With DFT-HSE06, we obtain for HfO3Sr [Pnma] a calculated E_g of 5.9 eV. Measurements on HfO3Sr (Pnma) find a band gap of 6.1 eV (film, spectroscopic ellipsometry).

With DFT-r2SCAN, we obtain for La4Ti3O12 [R-3] a G-modulus of 78 GPa and a Young's modulus (Y) of 202 GPa.

Calculations on O10Rb2V5 [P1] with r²SCAN+U yield an average volume per atom of 15 Å3/atom.

With DFT-r2SCAN, we obtain for Cl5CuNaTl2 [C2/c] a D_calc of 4.63 g/cc, a ΔE vs. competing phases of 55 meV/atom and a cohesive energy per atom of 2.93 eV atom⁻¹.

Calculations on Bi4NaY3Zn2 [P63/mmc] with DFT-r2SCAN yield a D_calc of 7.53 g/cc, a ΔE vs. competing phases of 67 meV/atom, a cohesive energy per atom of 3.25 eV atom⁻¹ and an electronic density of states at the Fermi level N(E_F) of 0.13 per eV per atom.

Calculations on Re [Pm-3n] (nonmagnetic calculation) with DFT-PBE yield a G-modulus of 85 GPa and a Young's modulus (Y) of 236 GPa. In experiments on Re (hcp, P63/mmc), the Young's modulus is 460 GPa (293 K, in tension). In experiments on Re (hexagonal, P63/mmc), the shear modulus is 178 GPa.

Calculations on andradite (Ca3Fe2O12Si3) with r²SCAN+U yield an average volume per atom of 11 Å3/atom. Experiment gives it a volume of 10.96 Å³/atom (diffraction).

With r²SCAN+rVV10, we obtain for AgI [P63/mmc] a formation energy of -0.2 eV atom⁻¹. When AgI (hexagonal, P63mc) is measured, the formation enthalpy is -62 kJ/mol, or -0.321 eV/atom (298 K).

Calculations on Ca3Cr2O6 [C2/m] with r²SCAN+U yield a calculated E_g^dir of 3.22 eV.

With r²SCAN+rVV10, we obtain for Cl3CrK [P21/c] a magnetic moment of 0.0 μB/atom.

Calculations on AgAuCl6Cs2 [I4/mmm] with DFT-r2SCAN yield a bulk elastic modulus of 18 GPa.

With DFT-r2SCAN, we obtain for Gd2N5Ta3 [P63/mmc] a G-modulus of 172 GPa and a Young's modulus (Y) of 425 GPa.

Calculations on Pt2RbS3 [P-3m1] with DFT-r2SCAN yield a magnetic moment of 0.0 μB/atom.

Calculations on Fe2LiO6Ti [P1] with r²SCAN+U yield a calculated E_g of 0.6 eV.

Calculations on CdO3Te [R-3] with r²SCAN+rVV10 yield a D_calc of 5.87 g/cc, a ΔE vs. competing phases of 71 meV/atom and a cohesive energy per atom of 3.70 eV atom⁻¹. Experimentally, CdO3Te (cubic) has a density of 5.99 g/cm³.

Calculations on Lu2O7Tc2 pyrochlore with DFT-r2SCAN yield an average volume per atom of 12 Å3/atom.

With DFT-r2SCAN, we obtain for AsO7VZr [R3] a magnetic moment of 0.0 μB/atom.

With r²SCAN+rVV10, we obtain for CuOTl [I-4] a D_calc of 8.66 g/cc, a ΔE vs. competing phases of 30 meV/atom and a cohesive energy per atom of 3.69 eV atom⁻¹.

With r²SCAN+rVV10, we obtain for Br2Cl2Nb [Immm] a D_calc of 4.03 g/cc, a ΔE vs. competing phases of -9 meV/atom and a cohesive energy per atom of 3.82 eV atom⁻¹.

With r²SCAN+U, we obtain for AgMo3O14P2 [P21/m] a formation energy of -2.0 eV atom⁻¹.

Calculations on Br3CrCs [C2/c] with r²SCAN+rVV10 yield a magnetic moment of 0.0 μB/atom.

Calculations on GeIr2LuSi [P4/nmm] with DFT-PBE yield a D_calc of 12.75 g/cc, a ΔE vs. competing phases of 81 meV/atom, a cohesive energy per atom of 6.24 eV atom⁻¹ and an electronic density of states at the Fermi level N(E_F) of 0.50 per eV per atom.

With r²SCAN+rVV10, we obtain for Ta2S [P-3m1] a D_calc of 11.72 g/cc, a ΔE vs. competing phases of 250 meV/atom, a cohesive energy per atom of 7.08 eV atom⁻¹ and an electronic density of states at the Fermi level N(E_F) of 0.51 per eV per atom.

With r²SCANh, we obtain for N2SrZn2 [I41/amd] a calculated E_g^dir of 2.71 eV and a D_calc of 5.05 g/cc. In the lab, N2SrZn2 (P-3m1) shows a band gap of 1.6 eV (powder).